Computed values

* hexagonal LaAgO2 in P-6m2, #187: DFT-PBE DOS at EF 0.048 states/eV per atom
* rhombohedral Au4SnIn in R3, #146, at 8 GPa: DFT-PBE average DOS within approximately ±0.2 eV of the Fermi level 0.295 states/eV per atom
* half-Heusler TiPtGe in F-43m, #216: PBE0 computed minimum direct energy gap 3.220 eV
* InGa2Al2Sb5 in Imm2, at 4 GPa: PBE+D3(BJ) computed Eg 0.61 eV
* C15 HfV2 in Fd-3m: DFT-PBEsol (remark: without LO-TO splitting) ω_max(Γ) 272 cm⁻¹
* orthorhombic WMoN2 in Imm2, #44: DFT (r2SCAN) average volume per atom 10.1 Å³/atom
* monoclinic Hf2Ti2VSi3 in Pm, #6: PET-OMat-S (machine-learned potential) (remark: without LO-TO splitting) ω_max(Γ) 398 cm⁻¹
* Sc2YN3 in P-3m1: DFT (r2SCAN) computed Eg 0.31 eV
* monoclinic HgCdSeTe in Pm, #6: PET-OMat-S (machine-learned potential) average volume per atom 33.5 Å³/atom
* BaSrNb2O6 in P4/mmm: MACE-MPA-0 (machine-learned potential) lowest zone-centre optic mode frequency (negative when imaginary) 46.91 cm⁻¹
* hexagonal ZrN (zirconium mononitride) in P6_3/mmc, #194: vdW-DF-C09 average volume per atom 11.9 Å³/atom [experimental value: ZrN (Fm-3m): volume 11.99 Å³/atom (diffraction)]
* monoclinic SnGe3Se4 in Pm, #6, +1.5% uniaxial strain along [010]: rev-vdW-DF2 d_max from Ge to its first coordination shell 2.646 Å, average Poisson strain -0.593 %
* monoclinic Sn3Ge4Te7 in C2/m, #12, +3% biaxial strain in the (010) plane: DFT-PBE average volume per atom 30.9 Å³/atom
* Cu2NiSn in Cmcm, +1% biaxial strain in the (001) plane, other dimensions held: DFT-PBE average DOS within approximately ±0.2 eV of the Fermi level 0.479 states/eV per atom, energy relative to the unstrained structure 2.025 meV per atom, mean in-plane stress (negative in compression) 2.572 GPa
* orthorhombic Ta2O5 (tantalum(V) oxide) in Pmmn, #59: hybrid DFT (HSE06) computed minimum direct energy gap 4.366 eV [experimental value: Ta2O5 (Amm2): band gap 4.0 eV (powder, diffuse reflectance)]
* rhombohedral MgCdSTe in R3m, #160: PBE0@PBE computed Eg 2.13 eV